First-principles data

Q: What does DFT-PBE give for TiO₂-B ((001) plane strained biaxially by +0.8%)?
A: The a is 12.37 angstrom, the unit-cell parameter b is 3.789 angstrom, the lattice constant c is 6.587 angstrom, the mass per unit volume is 3.596 g/cm^3, the average distance from each atom to its closest neighbor is 1.869 angstrom and the shortest O–X distance (X in the first shell) is 1.774 angstrom.
Experiment gives TiO2 (C2/m) a = 12.197, b = 3.754, c = 6.535 Å (on the paper's own axes). Experiment gives unstrained TiO2 (TiO2(B), monoclinic, C2/m) a density of 3.73 g/cm³.

Task: estimate the DFT-PBEsol result for ordered Hg₀.₅Zn₀.₅S (P6₃mc).
Answer: E_f -0.48 eV atom⁻¹

Task: estimate the DFT-PBEsol result for LaAl2BO6 (R32).
Answer: E_f -2.66 eV atom⁻¹

Task: estimate the rSCAN result for a two-dimensional structure of GaTe (both in-plane lattice constants changed by +1%).
Answer: VBM depth below vacuum 5.56 eV

Q: What does DFT (LDA) give for ordered Si₀.₃₇₅Ge₀.₆₂₅ (Cm) ((001) plane strained biaxially by +1%) (remark: doubtful: the gap is so narrow that the bands may be crossed or inverted)?
A: The calculated smallest valence-to-conduction band gap at the same k-point is 0.176 eV.

Task: estimate the MACE-MPA-0 (machine-learned potential) result for Sc₂MnS₄Cl₂ (I4/mmm) (+1.5% shear, axes [110] and [001]).
Answer: strain energy Es -1.930 meV/atom and tangential stress 0.224 GPa

Task: estimate the SevenNet-l3i5 (machine-learned potential) result for NbMnCoIn (F-43m).
Answer: atomic volume 14.8 A^3/atom

Q: What does DFT-PBEsol give for ordered Si₁.₅Ge₀.₅C (Imm2)?
A: The DOS near EF (about ±0.2 eV) is 0.134 states/eV per atom.

Task: estimate the DFT-PBEsol result for Pb₂ZrTiO₆ (Fm3̄m) (remark: without LO-TO splitting).
Answer: highest-frequency Γ mode without LO–TO splitting 820 1/cm

Task: estimate the DFT-PBE result for In₄Al₂P₃Sb₃ (P3m1) (+2.25% [0001] uniaxial strain).
Answer: atomic volume 29.8 A^3/atom

Task: estimate the PET-MAD-S 1.6 (machine-learned potential) result for BaPtSb (P-6m2).
Answer: atomic volume 29.8 A^3/atom

Q: What does MACE-MPA-0 (machine-learned potential) give for ordered NiGe₀.₂₅Si₀.₇₅ (R3) ((0001) plane strained biaxially by -0.5%)?
A: The atomic volume is 11.6 A^3/atom.